compound	symmetry	case	method	remark	result	lab value
elemental nitrogen	Immm, orthorhombic	under 1.5 GPa pressure	r2SCAN	-	calculated minimum direct energy gap 7.848 eV	N2 (Pa-3): optical gap = 8.5 eV (film, 6 K, VUV absorption)
Ga$_7$P$_2$N$_2$Sb$_3$	R3m, rhombohedral	-	PET-OMat-S (machine-learned potential)	-	elastic stiffness c11 54.55 GPa; elastic stiffness c12 65.01 GPa; elastic stiffness c13 45.23 GPa; elastic stiffness c33 124.7 GPa; elastic stiffness c44 22.60 GPa	-
Ag$_3$VS$_3$Te	R3m, rhombohedral	-	TASK	-	calculated minimum direct energy gap 1.106 eV	-
trimolybdenum heptaantimonide	Im-3m, cubic	-1% uniaxial deformation along [001]	LDA	-	DOS near E$_F$ (about ±0.4 eV) 0.829 states/eV per atom	-
C$_{12}$H$_4$F$_4$At$_2$O$_2$	P-1, triclinic	-	rVV10	doubtful	m$_e$* 2.13 m₀	-
manganese tetraboride	Immm, orthorhombic	+1.5% shear deformation between [001] and [100]	r2SCAN	-	magnetic moment 0.13 μB per atom	-
murdochite-type Mg$_6$MnO$_8$	-	-	BEEF-vdW	-	formation energy from the elements -2.64 eV atom⁻¹	-
cubic trisilver phosphate	-	under uniaxial strain of +1.6% in the [001] direction, other dimensions fixed	PBEsol	-	threshold energy for strong absorption (10 per micrometer) 3.550 eV; R(589 nm) 15.32 %; refractive index n (λ = 589 nm) 2.266; extinction coefficient k at 589 nm 0.191; refractive index n (λ = 193 nm) 1.782; extinction coefficient k at 193 nm 0.942	unstrained Ag3PO4 (P-43n): refractive index = 1.975 (powder, at 589 nm, grain immersion in index oils)
MgCo4In3	P4/mmm	-	rVV10	-	softest optical mode frequency at q = 0 (negative if unstable) 91.89 cm-1	-
D022 titanium trialuminide	-	-	HSE06	-	DOS near E$_F$ (about ±0.2 eV) 0.316 states/eV per atom; Fermi-surface average of v$_F$ 6.576 10⁵ m/s; isotropic shear modulus μ (Hill approximation) 95.78 GPa; E$_{VRH}$ 224.7 GPa; elastic stiffness c11 211.2 GPa; elastic stiffness c12 93.47 GPa	shear modulus = 93 GPa (tI8, polycrystal, average of single-crystal constants), Young's modulus = 220 GPa (nanoindentation), C11 = 217.7 GPa (tetragonal, single crystal), C12 = 57.7 GPa (tetragonal, single crystal)
ScAuP$_2$Se$_6$	P-31c, trigonal	-	r2SCAN+D3(BJ)	-	density 5.385 g/cc; mean nearest-neighbour distance 2.310 Å; cell length a 6.435 Å; unit-cell edge length c 13.37 Å; ⟨d$_{NN}$⟩ (Au site, 6-fold coordination) 2.876 Å	-
Ca$_4$Cu$_8$GaGeAs$_6$	I-42m, tetragonal	-	PET-OMAD-S (machine-learned potential)	-	average volume per atom 17.0 Å^3/atom	-